Computed values

Crystal, Space group, Case, Functional, Remark, Computed min. direct gap [eV], measured
Ba5SSe4(100) slab, #71, film thickness 9.2 Å, DFT-r2SCAN, -, 2.342, -
Cs2UO4 (caesium uranate), #139, -, DFT-PBEsol, -, 1.842, -
LuTaO4 (lutetium orthotantalate), #12, -, DFT-PBEsol, -, 4.177, -
Ga2Os, #70, -, DFT-HSE06, -, 1.595, -
BiO3Sc(010) slab, #14, film thickness 11.1 Å, HSEsol+SOC, -, 3.041, -
Cu2GeS2Se2Zn, #31, -, HSE12s, -, 1.717, "Cu2GeS2Se2Zn (alloy, I-4): band gap = 1.69 eV (film, external quantum efficiency edge)"
BrHSTl2(100) slab, #11, film thickness 6.0 Å, DFT-HSE06, -, 2.983, -
BiLiSr, #129, -, PBEsol+D3, -, 0.625, -
N3Sc2Y(100) slab, #63, film thickness 5.7 Å, r2SCAN+D3(BJ), -, 1.661, -
BiBrCa4Te2(100) slab, #139, film thickness 15.7 Å, rev-vdW-DF2, -, 1.359, -
BaFLaS2(100) slab, #129, film thickness 6.3 Å, PBEsol+D3(BJ), -, 0.196, -
CsIBr2 (cesium dibromoiodate(I)), #166, "(11-20) facet, film thickness 12.8 Å", DFT-HSE06, -, 3.155, -
LaO6Sc2Y, #31, -, r2SCAN+D3(BJ)-ATM, -, 4.755, -
O2PdRb2(010) slab, #71, film thickness 9.2 Å, GW (G₀W₀@r2SCAN), -, 1.641, -
Ga5PSb4(100) slab, #44, film thickness 8.5 Å, HSE12, -, 1.524, -
GeO4Si(001) slab, #113, film thickness 5.6 Å, PBE0@PBE, -, 5.980, -
SrSeO4 (strontium selenate), #14, "(001) facet, film thickness 3.5 Å", mBEEF, -, 4.747, -
S2Sb6Te7(110) slab, #12, film thickness 8.2 Å, DFT-HSE06, -, 1.107, -
InAl4P3Sb2, R3m, -, sX-LDA, -, 0.787, -
As2Be2LiNa(11-20) slab, #164, film thickness 5.7 Å, sX-LDA, -, 1.762, -
Cd2S3TeZn2(11-20) slab, #160, film thickness 6.1 Å, DFT-HSE06, -, 2.690, -
Tl2Cu2GeTe4, Fmm2, "(110) surface, 8.3 Å film", DFT-PBEsol, -, 0.783, -
HfO4W(110) slab, #109, film thickness 9.6 Å, DFT-HSE06, -, 0.326, -
BeCdSe2, I-42d, "(110) surface, 4.0 Å film", HSEsol, -, 3.579, -
MgSeO4 (magnesium selenate), #82, "(100) facet, film thickness 10.8 Å", DFT-HSE06, -, 5.427, -
Mg2S5Zn3(100) slab, #119, film thickness 5.8 Å, r2SCAN+D3(BJ), -, 2.768, -
SrCuInSe3, P21/m, "(010) surface, 10.1 Å film", DFT-PBEsol, -, 1.032, -
InO8V2Y(100) slab, #119, film thickness 10.5 Å, HISS, -, 5.028, -
CdN2Si(010) slab, #33, film thickness 10.0 Å, HISS, -, 3.615, -
TaO2 (tantalum(IV) oxide), #14, -, DFT-HSE06, -, 1.471, "TaO2 (P42/mnm): band gap = 0.3 eV (film, spectroscopic ellipsometry)"
FrGaP(100) slab, #71, film thickness 7.7 Å, DFT-PBEsol, doubtful: the gap is so narrow that the bands may be crossed or inverted, 0.113, -
InGa2AlSe6, C2/c, -, DFT (LDA), -, 0.368, -